First-principles data

According to LDA+SOC, α-BeCl2 [Ibam] has a conduction-band effective mass of 0.64 m0.

At the rev-vdW-DF2 level, Ge3SiC4 [P-6m2] (-2% uniaxial strain along [11-20]) shows a conduction-band effective mass of 0.37 m0.

According to r2SCAN, InCuS2 [R-3m] has a conduction-band effective mass of 0.37 m0. Experiment gives InCuS2 (I-42d) an electron mass of 0.16 m_e.

According to PBEsol, Rb3TaTe4 [I-43m] has a conduction-band effective mass of 0.77 m0.

According to PBEsol, CaIn2Te4 [I422] has a conduction-band effective mass of 0.19 m0.

According to PBEsol, Sc3InGaN5 [Imm2] has a conduction-band effective mass of 0.30 m0.

According to WC, CaLiBi [P4/nmm] (remark: doubtful) has a conduction-band effective mass of 1.65 m0.

According to PBEsol, KAgC2N2 [R-3m] has a conduction-band effective mass of 0.82 m0.

At the PBEsol level, Cu8SiGe3S12 [P1] shows a conduction-band effective mass of 0.20 m0.

According to r2SCAN, Mg2Hg2ZnSe5 [I-4m2] has a conduction-band effective mass of 0.11 m0.

At the LDA level, As2S3 [Pnma] shows a conduction-band effective mass of 0.35 m0.

At the LDA level, C18H4I4N4S4 [P-1] (at 2 GPa) (remark: doubtful) shows a conduction-band effective mass of 1.00 m0.

According to HSE06+D3, Mg2CdI6 [C2/m] has a conduction-band effective mass of 0.73 m0.

According to r2SCAN+rVV10, HfS2 [P42/nmc] has a conduction-band effective mass of 0.47 m0.

According to PBEsol, Li2ZnBr2I2 [P1] (+1% uniaxial strain along [010]) has a conduction-band effective mass of 0.36 m0.

At the PBEsol level, HfZr3O8 [C2/m] (on the lattice of HfTi3O8) (remark: doubtful: a control may not isolate what it is meant to, or may not be quite as described) shows a conduction-band effective mass of 0.64 m0.

At the rSCAN level, Mg4HgPbSe4Te2 [Cm] (-1.5% biaxial strain in the (010) plane) shows a conduction-band effective mass of 0.25 m0.

According to r2SCAN, gamma-Si3N4 (-0.8% uniaxial strain along [110]) (remark: doubtful: the differences between the cells may be largely numerical noise or rounding) has a conduction-band effective mass of 0.38 m0. When Si3N4 (amorphous) is measured, the electron mass is 0.5 m_e (film, approximate value).

At the r2SCAN level, Y2SiO5 [Pnma] shows a conduction-band effective mass of 0.52 m0.

At the LAK level, Cd5HgS3Te3 [Cm] (+1.6% biaxial strain in the (001) plane, other dimensions held) shows a conduction-band effective mass of 0.11 m0.

According to r2SCAN+rVV10, LaScAl2O6 [P4/mmm] has a conduction-band effective mass of 0.81 m0.

According to PBEsol, TlLi2BiCl6 [R-3] (at 1 GPa) has a conduction-band effective mass of 0.69 m0.

At the HSEsol level, MnTiF6 [P-1] (remark: doubtful) shows a conduction-band effective mass of 3.51 m0.

At the rVV10 level, C6H6IN [P2_1/m] (remark: doubtful) shows a conduction-band effective mass of 4.33 m0.